First-principles data

Experimentally, W0.5Mo0.5Se2 (monolayer, P63/mmc) has an optical gap of 1.57 eV (monolayer, 300 K, photoluminescence). A neutral Se vacancy (V_Se) (next to 3 W) in ordered W0.5Mo0.5Se2 (space group P-6m2) (24-atom host supercell) was studied in HSE, where its calculated maximum bandgap in the neighbourhood of the Fermi energy equals 1.077 eV and its calculated HOMO-LUMO energy gap ΔEHL equals 1.077 eV.